Calculated properties

Compound, Symmetry, System, measured, Theory, Remark, ω_max(Γ) [cm^-1]
Co2LaZr, P4/mmm, -, -, DFT (PBEsol), without LO-TO splitting, 199
Hf2N2Se, P-3m1, -, -, r2SCAN meta-GGA, without LO-TO splitting, 606
HfS2Se2Zr, Cm, +3% uniaxial strain parallel to [010], -, optB88-vdW, without LO-TO splitting, 297
CInScTi2, P4/mmm, -, -, HSE06 hybrid DFT, without LO-TO splitting, 640
Au3RbTe2, P-3m1, -, -, PET-OMat-S (machine-learned potential), without LO-TO splitting, 195
EuMnSbF, Pmmn, -, -, PET-OMat-S (machine-learned potential), doubtful: it relaxed to a cell whose proportions differ from the given one's by over 8%; without LO-TO splitting, 230
wolframite-type nickel molybdate, P2/c, (010)-plane biaxial strain: -1%, "unstrained NiMoO4 (P2/c): highest zone-centre phonon 852 cm⁻¹ (polycrystal, 295 K, Raman spectroscopy)", MACE-MPA-0 (machine-learned potential), not the ground state; without LO-TO splitting, 811
Ga2Se2Te, R3m, -, -, r²SCAN+rVV10, without LO-TO splitting, 233
MnRh2Al3, P4/mmm, on the lattice of MnCo2Al3, -, HSE06 hybrid DFT, doubtful; without LO-TO splitting, 416
Bi3SbSe6, R3m, -, -, GFN1-xTB (tight binding), without LO-TO splitting, 240
Te2Se, P63mc, at 3 GPa, -, rVV10, without LO-TO splitting, 189
Au2SiTe4Zn, I-4, at the lattice parameters of Ag2ZnSiTe4, -, PET-OMat-S (machine-learned potential), without LO-TO splitting, 296
ScGaF6, Fm-3m, -, -, DFT (PBEsol), without LO-TO splitting, 663
MoP3TaW, Cm, -, -, PET-MAD-S 1.6 (machine-learned potential), without LO-TO splitting, 396
CGeSn4, Cm, under 1.5 GPa pressure, -, HSE06 hybrid DFT, without LO-TO splitting, 629
Ca2Ge2RhRu, P-4m2, -, -, DFT (PBEsol), without LO-TO splitting, 258